Calculated properties

Calculations on a neutral Tl_Na center in cubic Cl6Fr2NaTl in Fm-3m (cell size N_atoms = 40) with r2SCAN yield an average displacement of first-nearest-neighbor atoms away from the defect site of 0.071 Å and a maximum displacement of a host atom from its unrelaxed position of 0.071 Å.

With HSE06, we obtain for orthorhombic Hf2N2Se(0 1 0) surface in Immm (12.3-Å-thick slab) a theoretical smallest direct gap of 3.321 eV.

Calculations on rhombohedral Pt2S3 in R-3m with rev-vdW-DF2 yield a DOS within ~0.4 eV of E_F of 0.245 states/eV per atom.

Calculations on orthorhombic KP(1 0 0) surface in P212121 (9.0-Å-thick slab) with HISS yield a CBM depth below vacuum of 2.37 eV.

With r2SCAN, we obtain for tetragonal Pd2SnTi(1 0 0) surface in I4/mmm (6.4-Å-thick slab) a DOS within ~0.2 eV of E_F of 0.998 states/eV per atom.

Calculations on monoclinic Ag4AlCu4 in Cm with r2SCAN yield a theoretical density of 9.099 g/cm^3, an average nearest-neighbor distance of 2.646 Å, an a of 11.76 Å, a lattice constant b of 3.757 Å, a length of lattice vector c of 8.289 Å and a lattice parameter β (conventional cell) of 134.7 deg.

With r²SCAN+D3(BJ)-ATM, we obtain for a freestanding sheet of CaClO a CBM depth below vacuum of 3.88 eV.

With HSE06, we obtain for a P_C center in rhombohedral CHf2Sb in R-3m (on 1 of 7 sublattice sites) a DOS within ~0.4 eV of E_F of 0.399 states/eV per atom.

Calculations on orthorhombic PdSiTi(0 1 0) surface in Pnma (3.7-Å-thick slab) with PET-OMAD-S+D3(BJ) (machine-learned potential) yield a specific surface energy of 2.92 J/m².

Calculations on trigonal Al3Co2Ni(11-20) surface in P3m1 (5.4-Å-thick slab) with HSE06 (remark: doubtful) yield a vacuum work function of 4.30 eV.

With PBEsol, we obtain for the (001) surface of ZrCuSi in Pnma (14.4 Å film) a vacuum work function of 3.49 eV.

Experimentally, FSY (P63/mmc) has a volume of 19.75 Å³/atom (diffraction). Calculations on PbFCl-type FSY with r2SCAN yield a mean atomic volume of 16.2 Å3/atom.

Calculations on CsCl-type RuSi in Pm-3m with BEEF-vdW yield a DOS within ~0.4 eV of E_F of 0.165 states/eV per atom.

With r2SCAN, we obtain for a Co_Fe center (site 2 of 3) in monoclinic Fe5Hf6Ni in C2/m (on 1 of 10 sublattice sites) (remark: doubtful: the cells may be in different spin or electronic states, so their differences needn't come from the stated change) an a of 7.723 Å, a lattice constant b of 13.35 Å, a length of lattice vector c of 4.453 Å, a mean distance between the dopant and its 8 nearest neighbours of 2.729 Å and a relative variation of the volume per atom of 1.989 %.

When undoped O7Sr3Ti2 (layered perovskite, I4/mmm) is measured, the band gap is 3.2 eV. Calculations on a Mn_Ti center in n = 2 Ruddlesden–Popper O7Sr3Ti2 (on 1 of 8 sublattice sites) with DD-r²SCANH yield a theoretical largest spacing between adjacent energy levels near the Fermi level of 3.595 eV, a theoretical HOMO-LUMO gap of 3.595 eV, a total spin magnetic moment of the cell of 3 Bohr magnetons and a largest atomic spin magnetic moment of 2.753 Bohr magnetons.

With GW (G₀W₀@r²SCAN), we obtain for trigonal Cd3Mg3S4Te2 in P3m1 a theoretical largest spacing between adjacent energy levels near the Fermi level of 0.975 eV and a theoretical HOMO-LUMO gap of 0.975 eV.

With DD-r²SCANH, we obtain for a neutral Pb vacancy in PbCd3SeTe3 in Pmm2 (32-atom cell) a theoretical largest spacing between adjacent energy levels near the Fermi level of 1.732 eV and a theoretical HOMO-LUMO gap of 1.732 eV.

With r2SCAN, we obtain for a Ga_B center in tetragonal B2CS in I-42d (on 1 of 32 sublattice sites) an a of 4.180 Å, a length of lattice vector c of 8.253 Å, a mean distance between the dopant and its 2 nearest neighbours of 1.892 Å and a relative variation of the volume per atom of 2.173 %.

With r2SCAN, we obtain for triclinic CsS3Sn(1 1 0) surface in P-1 (7.2-Å-thick slab) a CBM depth below vacuum of 2.87 eV.

Calculations on a Cu_Au center in cubic AuCaLaZn in F-43m (on 1 of 8 sublattice sites) with PBEsol yield a substitutional energy of 1.46 eV.

Calculations on tetragonal Pt2Ta in I4/mmm with r2SCAN yield an a of 3.388 Å and a length of lattice vector c of 8.445 Å.

With r2SCAN, we obtain for hexagonal NiSn(10-11) surface in P6/mmm (11.4-Å-thick slab) a vacuum work function of 4.65 eV.

With TM, we obtain for an Ag_Cu center in triclinic Al9Cu2Pt4 in P-1 (on 1 of 4 sublattice sites) (remark: doubtful: it includes the strain energy of another functional's geometry) a substitutional energy of 0.63 eV.

With HSE06, we obtain for a neutral Ga_i center in tetragonal Ga4La2PtZn3 in P-4m2 (vs. pure elements, 30 atoms/cell) (remark: doubtful: it includes the strain energy of another functional's geometry) an E_form of 1.55 eV.

With PBEsol, we obtain for trigonal MgPbSe3Sn in P3m1 a formation energy of -0.71 eV atom⁻¹.

Calculations on orthorhombic FePTi(0 0 1) surface in Pnma (6.7-Å-thick slab) with r2SCAN (remark: doubtful) yield a magnetic moment of 0.67 Bohr magnetons per atom.

With rVV10, we obtain for IrSnSe4 in C2/m a formation energy of -0.28 eV atom⁻¹.

With HSE06, we obtain for Hf2V2C3N in C2/m a theoretical E_g of 0.00 eV.

Calculations on Zn substituting for In in wolframite InTaO4 in P2/c (1 in 4) with HSE06 yield a theoretical largest spacing between adjacent energy levels near the Fermi level of 4.805 eV, a theoretical HOMO-LUMO gap of 0.000 eV, a total spin magnetic moment of the cell of 1 Bohr magnetons and a largest atomic spin magnetic moment of 0.182 Bohr magnetons.

With MVS, we obtain for a Rh_Si center in tetragonal S2Si in I-42d (on 1 of 8 sublattice sites) a total spin magnetic moment of the cell of 1.015 Bohr magnetons and a largest atomic spin magnetic moment of 0.522 Bohr magnetons.

With r²SCAN+rVV10, we obtain for cubic Au2MnZn(1 1 0) surface in Fm-3m (4.4-Å-thick slab) a DOS within ~0.2 eV of E_F of 0.457 states/eV per atom and a largest atomic spin magnetic moment of 4.451 Bohr magnetons.

Calculations on orthorhombic MgTe3Zn2(1 1 0) surface in C2221 (5.9-Å-thick slab) with HSE06 yield a theoretical smallest direct gap of 3.132 eV.